Calculated properties

With HSE06 hybrid DFT, we obtain for GeSi5 (C2/m) a theoretical energy gap of 0.93 eV.

With rSCAN, we obtain for a slab model of the (0001) surface of tantalum digermanide (thickness t ≈ 9 Å) a workfunction of 4.45 eV.

With DFT-LDA, we obtain for a free-standing 2D crystal of HfPtSe2Te2 (Pm) (1-layer) a theoretical energy gap of 0.00 eV.

With r2SCAN+SOC, we obtain for the (11-20) surface of Li4Ag2PbBi (R3m) (thickness t = 11.8 Å) (remark: doubtful: it includes the strain energy of another functional's geometry) a surface energy σ of 0.57 J/m^2.

With DFT (PBEsol), we obtain for V(Nb)^{0} (next to 2 As and 4 P) in ordered NbAs0.5P0.5 (Imm2) (36-atom simulation cell, -0.75% equibiaxial strain parallel to (001), a {001} plane of the underlying tetragonal lattice) an average nearest-neighbor outward relaxation at the defect site of -0.036 Å and a maximum atomic displacement in the host lattice of 0.113 Å.

Calculations on ordered Cs0.5Rb0.5Cl0.5I0.5 (P4mm) with r2SCAN meta-GGA yield an a of 5.067 Å and a cell parameter along the c axis of 7.609 Å.

Calculations on C substituting for P (site 1 of 2) in Pb2Ti2P3F3 (P2/m) (1 in 9) with DFT (PBEsol) yield an a of 3.906 Å, a lattice constant b of 8.844 Å, a cell parameter along the c axis of 4.911 Å, a mean dopant–neighbour distance over the 2 closest atoms of 1.974 Å and a change in cell volume per atom of -1.985 %.

Calculations on the (100) surface of InAl2AsSb2 (I-4m2) (8.6 Å film) with DFT-LDA yield an ionization potential (IP) of 4.89 eV.

When Cu2ZnGeSe4 (I-4) is measured, a = 5.61 Å (X-ray diffraction). With DFT-LDA, we obtain for kesterite-type CZGeSe an a of 5.499 Å and a cell parameter along the c axis of 10.95 Å.

With DFT (PBEsol), we obtain for a neutral As vacancy (site 1 of 2) in In3As2Sb (P3m1) (24-atom cell, from the pure elements) (remark: doubtful) an E_form of 1.95 eV.

With PET-OMAD-S+D3(BJ) (machine-learned potential), we obtain for ordered Mg0.5Zn0.5I2 (P2/m) an E_f of -1.11 eV per atom.

Calculations on P(Se) in ordered PbS0.75Se0.25 (Pmmm) (site fraction 1/4) with r2SCAN meta-GGA yield a theoretical widest gap in the density of states around EF of 0.408 eV and a theoretical E_gap (HOMO-LUMO) of 0.000 eV.